First-principles data

r2SCAN meta-GGA run on tetragonal CdP₂Sn in P-4m2, no. 115 finished: crystallographic density D_x = 4.779 g/cm³, average nearest-neighbor distance = 2.544 Å [measured: CdP2Sn (chalcopyrite, I-42d): density 4.853 g/cm³ (X-ray)]
PBEsol+SOC run on cubic Laves phase NpOs₂ finished: net spin moment = 0.00 μ_B/atom [measured: saturation moment per atom 0.13 μB (Laves)]
rigid-ion Morse (force field) run on Zr3GeO8 in I-42m finished: volume per atom = 11.1 Å³/atom [measured: volume 10.91 Å³/atom (diffraction)]
r2SCAN+rVV10 run on trigonal Au₃In₂PdSn₃ in P3m1, no. 156 finished: formation energy per atom = -0.18 eV/atom
DFT (PBEsol) run on rhombohedral Ba₂BrKO₆ in R-3, no. 148, at the lattice parameters of KBa₂O₆I (remark: doubtful: two programs disagree under PBEsol) finished: hole effective mass (harmonic mean over directions) = 2.876 m₀
PBEsol+DMFT run on rhombohedral B₄Ni in R-3m, no. 166, biaxial ε_∥ = -1.6%, (0001) plane finished: maximum dynamically screened moment of a d shell in the paramagnetic state = 0.031 μB, instantaneous d-shell moment (maximum over sites) = 1.048 μB, quasiparticle mass enhancement = 1.062
SCAN+rVV10 run on V2TiZr2N5 in R3m finished: density of states within about 0.2 eV of the Fermi energy = 0.500 states/eV per atom
DFT (PBEsol) run on hexagonal AlMgNi₂ in P6₃/mmc, no. 194 (remark: without LO-TO splitting) finished: ω_max(Γ) = 360 cm⁻¹
r2SCAN meta-GGA run on PbGe3O8 in C2/m finished: min. Pb–1NN distance = 2.116 Å, maximum first-shell bond length around lead = 2.142 Å
DFT (PBEsol) run on β-Zr in Im-3m finished: density of states within about 0.2 eV of the Fermi energy = 1.665 states/eV per atom, average Fermi velocity = 4.262 10⁵ m/s
SevenNet-l3i5 (machine-learned potential) run on hexagonal ordered NaAgGe₀.₅Sn₀.₅ in P-6m2, no. 187 finished: isotropic shear modulus μ (Hill approximation) = 14.27 GPa, VRH-averaged elastic modulus E = 38.58 GPa, elastic stiffness coefficient c11 = 73.41 GPa, elastic stiffness coefficient c12 = 38.94 GPa, elastic stiffness coefficient c13 = 29.02 GPa, elastic stiffness coefficient c33 = 55.83 GPa
LAK run on tetragonal AsCoNi in P4/nmm, no. 129 finished: density of states within about 0.2 eV of the Fermi energy = 0.312 states/eV per atom
rev-vdW-DF2 run on trigonal ordered MoS₀.₇₅Se₀.₂₅Te in P3m1, no. 156, biaxial ε_∥ = +1.5%, (0001) plane finished: out-of-plane strain ε_⊥ for the (0001) orientation = -0.746 %
WC run on orthorhombic CoSnV₂ in Immm, no. 71, at the lattice parameters of V₂CoGa finished: theoretical E_gap = 0.00 eV
HSE06 hybrid DFT run on rhombohedral CKN in R3m, no. 160 finished: formation energy per atom = -0.27 eV/atom [measured: CKN (Fm-3m): formation enthalpy -113 kJ/mol (298 K)]
DFT (PBEsol) run on YPd2Al in P63/mmc finished: elastic stiffness coefficient c33 = 162.1 GPa, elastic stiffness coefficient c44 = 40.25 GPa, polycrystalline Poisson's ratio ν (Hill average) = 0.340, polycrystalline P-wave velocity = 4.798 km/s, isotropic aggregate V_S = 2.363 km/s, θ_D from elastic constants = 300.0 K
PET-OMAD-S (machine-learned potential) run on PtIrGeSi in Pm, +1.5% biaxial strain in the (010) plane finished: volume per atom = 15.2 Å³/atom
DFT (PBEsol) run on tetragonal Al₄NiRhRu₂ in P4mm, no. 99 finished: elastic stiffness coefficient c33 = 348.3 GPa, elastic stiffness coefficient c44 = 119.0 GPa, polycrystalline Poisson's ratio ν (Hill average) = 0.270, polycrystalline P-wave velocity = 6.783 km/s, isotropic aggregate V_S = 3.810 km/s, θ_D from elastic constants = 539.0 K
rev-vdW-DF2 run on monoclinic ordered WSe₁.₂₅Te₀.₇₅ in Cm, no. 8, uniaxial strain ∥ [010]: +2.4% (remark: doubtful) finished: electron effective mass = 0.55 m₀
HSE06 hybrid DFT run on cubic Cu₂LuMg in Fm-3m, no. 225 finished: formation energy per atom = -0.18 eV/atom
r2SCAN meta-GGA run on monoclinic Co₃Mo₂Ru₇ in Pm, no. 6, shear strain of +2.25% between the [100] and [010] directions finished: net spin moment = 0.26 μ_B/atom
r2SCAN meta-GGA run on orthorhombic ordered Mg₀.₂Zn₀.₈O in Immm, no. 71, biaxially strained by +2% in the (001) plane, cell otherwise fixed finished: average nearest-neighbor distance = 2.148 Å, min. Zn–1NN distance = 2.152 Å, maximum first-shell bond length around zinc = 2.173 Å
DFT (PBEsol) run on Nb12InAl3 in Pmmm, -1.5% uniaxial strain along [010] finished: volume per atom = 17.2 Å³/atom
HSE06+D3 run on alpha-KrF2 in I4/mmm, at 0.5 GPa (remark: doubtful) finished: hole effective mass (harmonic mean over directions) = 3.741 m₀
revTPSS run on cubic ordered NbVRuAl₀.₇₅Ga₀.₂₅ in P-43m, no. 215, at the lattice parameters of Nb₄Mn₄Ru₄Al₃Ga finished: net spin moment = 0.72 μ_B/atom
DFT (PBEsol) run on cubic Br₂Cu in Pa-3, no. 205 finished: density of states within about 0.4 eV of the Fermi energy = 0.984 states/eV per atom, spin polarization near E_F = -6.25 %
DFT (PBEsol) run on monoclinic FeHg₂SeTe₂ in C2/m, no. 12 finished: net spin moment = 0.03 μ_B/atom
WC run on Ti2Si2WC5 in P3m1 (remark: doubtful: it includes the strain energy of another functional's geometry) finished: formation energy per atom = 0.07 eV/atom
DFT (PBEsol) run on hexagonal AlInS₃ in P6₃/mmc, no. 194, biaxial ε_∥ = -1%, (10-10) plane (remark: doubtful) finished: static relative permittivity = 39.4
DFT (PBEsol) run on tetragonal Al₃Co₄Ta in I4/mmm, no. 139 finished: density of states within about 0.2 eV of the Fermi energy = 0.402 states/eV per atom, spin polarization near E_F = 41.43 %, maximum site-projected spin moment = 0.564 μB, magnetocrystalline anisotropy energy E_MCA (positive favors an easy axis) = 0.026 meV atom⁻¹, magneto-crystalline anisotropy energy (MAE) per volume (positive values favour an easy axis) = 0.348 MJ/m³, M_orb for the most magnetic atomic species = 0.018 μB
PBEsol+DMFT run on orthorhombic B₂Mn₄TaTi in Amm2, no. 38, uniaxial strain ∥ [100]: +2.4% finished: theoretical E_gap = 0.00 eV
r2SCAN meta-GGA run on AgHgSI in Pmma, +2.4% biaxial strain in the (001) plane finished: volume per atom = 30.2 Å³/atom [measured: unstrained AgHgSI (Pmma): volume 29.06 Å³/atom (diffraction)]